formula	symmetry	system	functional	remark	result	lab value
TiSiO4	P2	-2.4% uniaxial strain along [010]	r2SCAN	-	volume per atom 15.9 Å³ per atom	-
orthorhombic indium gallium antimonide In4GaSb5	Imm2, #44	+2.4% uniaxial deformation along [001], cell otherwise fixed	PET-OMAD-S (machine-learned potential)	-	ΔE vs. the undeformed cell 3.580 meV per atom; uniaxial stress σ (positive in tension) 1.437 GPa	-
rhombohedral Sb2SeTe2	R3m, #160	+1% uniaxial deformation along [11-20]	vdW-DF-cx	-	ΔE vs. the undeformed cell 0.521 meV per atom; uniaxial stress σ (positive in tension) 0.563 GPa	-
CsRb3H2Br2	I4/mmm	-	LDA	-	calculated minimum direct band gap 2.753 eV	-
orthorhombic intermetallic FeCo2Ni4Au	Pmm2, #25	ε_biax = +2% in the (100) plane, all other strains zero	PBE	-	density of states N(E) averaged over approximately E_F ± 0.2 eV 1.043 states/eV per atom; DOS spin polarization near E_F -68.82 %; maximum spin magnetic moment on a single atom 2.739 Bohr magnetons	-
monoclinic intermetallic Co3Pd	C2/m, #12	without spin polarization	PBEsol	-	volume per atom 11.2 Å³ per atom	-
orthorhombic Ge2ZrTiO6	Pmm2, #25	-	r2SCAN	-	calculated E_g 1.86 eV	-
Zr2TiPdSi4	Pm	-1.2% biaxial strain in the (001) plane	PBEsol	-	density of states N(E) averaged over approximately E_F ± 0.2 eV 0.566 states/eV per atom	-
tetragonal VLi5P2O9	I4/mcm, #140	(100)-plane biaxial strain: +1%	PBE+U	-	magnetization M 0.12 μB per atom	-
lead(II) telluride (PbTe)	-	nanosheet	WC	-	electron band mass 0.12 m0	-
stannous oxide (SnO)	-	nanosheet	WC	-	calculated E_g 2.45 eV	-
orthorhombic CaSrPI	Pmm2, #25	-	PBE+D3(BJ)	-	calculated E_g 0.73 eV	-
monoclinic magnesium zinc oxide MgZnO2	Cm, #8	-1.5% uniaxial deformation along [100]	PBE0@PBE	-	calculated minimum direct band gap 4.319 eV	MgZnO2 (alloy, P63mc): band gap 4.5 eV (film)
orthorhombic intermetallic FePtPdNi	Pmmm, #47	-	r2SCAN	-	density of states N(E) averaged over approximately E_F ± 0.2 eV 0.628 states/eV per atom; Fermi-surface average of v_F 3.716 10⁵ m/s; DOS spin polarization near E_F -59.15 %; maximum spin magnetic moment on a single atom 3.452 Bohr magnetons	-
cubic manganese diselenide (MnSe2)	Pa-3, #205	-	PBEsol	not the ground state	volume per atom 16.2 Å³ per atom	-
monoclinic intermetallic OsFeNi6	C2/m, #12	(001)-plane biaxial strain: +3%	PBEsol	-	density of states N(E) averaged over approximately E_F ± 0.2 eV 1.225 states/eV per atom; DOS spin polarization near E_F -16.10 %; maximum spin magnetic moment on a single atom 2.955 Bohr magnetons	-
tetragonal tantalum vanadium oxide TaVO5	I4mm, #107	-	r2SCAN	-	calculated E_g 0.44 eV	-
orthorhombic magnesium scandium tin oxide MgSc2SnO6	Imm2, #44	-	LAK	-	calculated E_g 2.32 eV	-
trigonal copper zirconium phosphide Cu2ZrP2	P-3m1, #164	-1.2% uniaxial deformation along [0001]	LDA	-	density of states N(E) averaged over approximately E_F ± 0.2 eV 0.135 states/eV per atom; ΔE vs. the undeformed cell 1.362 meV per atom; uniaxial stress σ (positive in tension) -2.468 GPa	-
CsCl-type CoSi	Pm-3m	on the lattice of CoAl	PBEsol	without LO-TO splitting	highest Γ-point phonon frequency 225 cm-1	unstrained CoSi (P213): highest zone-centre phonon 420 cm⁻¹ (single crystal, infrared reflectivity)
orthorhombic intermetallic Ti2CuAl	Pmmm, #47	-	PET-OMat-S (machine-learned potential)	without LO-TO splitting	highest Γ-point phonon frequency 338 cm-1	-
orthorhombic SnHf2GeO8	Cmmm, #65	(010)-plane biaxial strain: +1.5%	PBE0@PBE	-	calculated minimum direct band gap 4.266 eV	-
rhombohedral silicon carbide (SiC)	R-3m, #166	-	HSE06@PBE	-	calculated E_g 1.15 eV	SiC (phase not stated): band gap 3.26 eV
Co2AgCu	Cm	-	EAM (force field)	-	volume per atom 13.1 Å³ per atom	-